First-principles data

[PBE] tetragonal GeSi3 (P-4m2, #115), +2.4% (100) biaxial strain: lowest q = 0 optical phonon frequency ν_opt (minus sign if imaginary) = 128.6 cm⁻¹
[PBEsol] PtSSe, two-dimensional crystal, strained +1.2% along both in-plane axes: average nearest-neighbour interatomic distance = 2.423 Å, height difference Δz between the highest and lowest atoms = 2.645 Å, minimum first-shell distance around Se = 2.487 Å, first-shell Se bond distance (max.) = 2.518 Å
[PBEsol] Li3AsO4 (I4/mmm) (remark: without LO-TO splitting): maximum zone-center phonon frequency (no LO-TO splitting) = 748 cm⁻¹ [lab value: Li3AsO4 (Pnma): highest zone-centre phonon = 888 cm⁻¹ (powder, infrared absorption)]
[PBE] delta-HAlO2 (Pmn21, #31): average volume per atom = 7 Å3/atom [lab value: volume = 7.05 Å³/atom (diffraction)]
[PBE+D3(BJ)] orthorhombic W3MoS8 (Imm2, #44), -2% (010) biaxial strain: harmonic average of the effective mass of holes over crystal directions = 0.751 mₑ, energy difference ΔE with respect to the unstrained lattice = 13.83 meV atom⁻¹, direction-averaged in-plane stress σip (positive for tension) = -6.428 GPa
[MACE-MPA-0 (machine-learned potential)] rhombohedral Al2CS (R3m, #160), -1.2% (0001) biaxial strain: average volume per atom = 15 Å3/atom
[PBEsol] tetragonal SrCaRu2O6 (I-42m, #121), (001) biaxial strain, ε∥ = -2.4%, ε⊥ = 0: DOS within ~0.2 eV of EF = 0.561 states/eV per atom, spin polarization ratio near the Fermi energy = -15.38 %, maximum local spin moment = 0.795 μ_B, energy difference ΔE with respect to the unstrained lattice = 18.75 meV atom⁻¹, direction-averaged in-plane stress σip (positive for tension) = -11.05 GPa
[PBEsol] orthorhombic Y4Al4Ge3Si (Amm2, #38), +3% (001) biaxial strain: average volume per atom = 20 Å3/atom
[PBEsol] GeSb2STe3, two-dimensional crystal, ΔL/L0 = +3% along the in-plane direction orthogonal to a shortest lattice vector, other dimensions clamped: energy difference ΔE with respect to the unstrained lattice = 4.743 meV atom⁻¹, uniaxial stress (tension positive) = 2.561 N/m
[PBE] monoclinic TiNbSe2Te2 (Pm, #6): E_form = -0.8 eV atom⁻¹
[PBEsol] trigonal InGaN2 (P3m1, #156): ρ_calc = 6.589 g cm⁻³, average nearest-neighbour interatomic distance = 1.994 Å, length of lattice vector a = 3.354 Å, lattice parameter c = 5.500 Å, mean distance between the Ga site and its first-shell neighbors = 1.924 Å
[r2SCAN] monoclinic BaZrAl8 (C2/m, #12), uniaxial ε_[010] = +3.6%, ε⊥ = 0: DOS within ~0.2 eV of EF = 0.362 states/eV per atom, uniaxial stress (tension positive) = 3.355 GPa
[revPBE] D03 Fe3Ga, moments aligned ferromagnetically: theoretical band-gap energy = 0.0 eV
[PBEsol] cubic lutetium nitride (Fm-3m, #225), (001) biaxial strain, ε∥ = +1.6%, ε⊥ = 0 (remark: doubtful: the gap is so narrow that the bands may be crossed or inverted): theoretical Eg^dir = 0.668 eV [lab value: unstrained LuN (Fm-3m): smallest direct gap = 1.55 eV (optical absorption edge)]
[PBEsol] monoclinic Hf2GeSiO8 (Pm, #6): electron band mass = 0.47 mₑ
[PBEsol] magnesium oxide, [111] axis strained uniaxially by +2%: theoretical band-gap energy = 4.4 eV [lab value: unstrained MgO (rock-salt, Fm-3m): band gap = 7.8 eV (approximate)]
[LDA] B2 RuAl (Pm-3m) (remark: without LO-TO splitting): maximum zone-center phonon frequency (no LO-TO splitting) = 326 cm⁻¹
[rev-vdW-DF2] PtPdSe4 (P21/c): length of lattice vector a = 7.809 Å, lattice parameter b = 5.784 Å, lattice parameter c = 5.921 Å, ρ_calc = 7.668 g cm⁻³, average nearest-neighbour interatomic distance = 2.448 Å, β (conventional cell) = 91.11 degrees
[PBEsol] rhombohedral Bi3Sb5 (R3m, #160), (0001) biaxial strain, ε∥ = +1.5%, ε⊥ = 0: average nearest-neighbour interatomic distance = 2.979 Å, minimum first-shell distance around Sb = 2.942 Å, first-shell Sb bond distance (max.) = 3.484 Å
[r2SCAN] trigonal In4GaSc3N8 (P3m1, #156), lattice parameters set to In4GaAl3N8 values: average nearest-neighbour interatomic distance = 2.017 Å, mean bond length between the Sc site and its 4 nearest neighbours = 2.024 Å
[PBEsol] Ge3Si (P3m1): length of lattice vector a = 3.960 Å, lattice parameter c = 6.527 Å, ρ_calc = 4.609 g cm⁻³, average nearest-neighbour interatomic distance = 2.423 Å, minimum first-shell distance around Ge = 2.417 Å, first-shell Ge bond distance (max.) = 2.469 Å
[PBEsol] trigonal Pb2MgS2Se (P3m1, #156): average volume per atom = 24 Å3/atom
[r2SCAN] Pt5PdGe2Si (Amm2), +3% uniaxial strain along [010]: average volume per atom = 15 Å3/atom
[PBEsol] Ga2SeS, two-dimensional crystal: theoretical Eg^dir = 2.365 eV
[SevenNet-l3i5 (machine-learned potential)] CuInTe2 (R-3m) (remark: without LO-TO splitting): maximum zone-center phonon frequency (no LO-TO splitting) = 120 cm⁻¹
[RPBE] hexagonal tungsten phosphide (P-6m2, #187): theoretical band-gap energy = 0.0 eV [lab value: WP (B31, Pnma): band gap = 0 eV (a metal, no gap)]
[GFN1-xTB (tight binding)] trigonal InAl2As3 (P3m1, #156) (remark: without LO-TO splitting): maximum zone-center phonon frequency (no LO-TO splitting) = 351 cm⁻¹
[r2SCAN] hexagonal titanium diboride: average volume per atom = 9 Å3/atom [lab value: volume = 8.55 Å³/atom (diffraction)]
[GFN1-xTB (tight binding)] fluorite-type CoSi2 (Fm-3m): average volume per atom = 14 Å3/atom [lab value: volume = 12.87 Å³/atom (diffraction)]
[PBEsol] trigonal Sc5InN6 (P-3m1, #164): average volume per atom = 11 Å3/atom
[PBE] half-Heusler LuNiBi: average volume per atom = 22 Å3/atom
[r2SCAN+rVV10] ZrWC (P42/mcm) (remark: doubtful: it includes the strain energy of another functional's geometry): energy relative to the Ima2 ordering = 23.15 meV atom⁻¹